SnBi (Fm-3m); SCAN (remark: doubtful); average v_F 13.76 10⁵ m/s
VSiC2 (#156); optB86b-vdW; mean atomic volume 10.9 Å3/atom
LaIn2N3 (P-3m1); PET-OMat-S (machine-learned potential); isotropic shear modulus μ (Hill approximation) 55.35 GPa; E_VRH 146.7 GPa; elastic constant C11 231.4 GPa; elastic constant C12 101.5 GPa; elastic constant C13 87.79 GPa; elastic constant C33 241.1 GPa
Al4Co4Sr3 (#217); DFT-PBE; lattice parameter along the a axis 7.598 Å
Cr2PbGeI2, sheet, +1.5% biaxial strain in its plane; DFT-PBE; net spin moment 1.36 Bohr magnetons per atom
ordered In0.5Ga0.5Se, ultrathin sheet; HSE03 (remark: doubtful); electron affinity 4.19 eV
Ru2WHf (#47); SevenNet-l3i5 (machine-learned potential) (remark: without LO-TO splitting); highest-frequency Γ mode without LO–TO splitting 188 1/cm
TaZrN2 (#187); MACE-MPA-0 (machine-learned potential); mean atomic volume 11.4 Å3/atom
GeWO5 (#107), lattice fixed to that of NbWO5; DFT-PBE; mean nearest-neighbour (NN) spacing 1.900 Å; average of the 5 shortest interatomic distances from the Ge site 1.925 Å
SnCoNi2 (#225); rSCAN; mean atomic volume 12.8 Å3/atom
PbSrRu2O6 (P4mm), on the lattice of PbSrSn2O6; DFT-PBE; net spin moment 0.42 Bohr magnetons per atom
NiMn3As2O9 (#5); DFT-r2SCAN; maximum atom-resolved spin moment 4.530 μB
HfN (P63/mmc); PET-OMAD-S (machine-learned potential) (remark: without LO-TO splitting); highest-frequency Γ mode without LO–TO splitting 634 1/cm
PdPtCo2 (#47); DFT (LDA); density of states within about 0.2 eV of the Fermi energy 1.228 states/eV per atom; average v_F 3.001 10⁵ m/s; spin polarization around the Fermi energy -67.24 %; maximum atom-resolved spin moment 1.774 μB
GePb3C3Sn (#25), -2.25% axial strain along [100] at fixed cross-section; DFT-PBEsol; computed bandgap energy 0.00 eV
MnMgGe (#129), under uniaxial strain of -1.5% in the [001] direction; PET-OMat-S (machine-learned potential); mean atomic volume 16.1 Å3/atom [expt.: unstrained MnMgGe (P4/nmm): volume = 17.21 Å³/atom (diffraction)]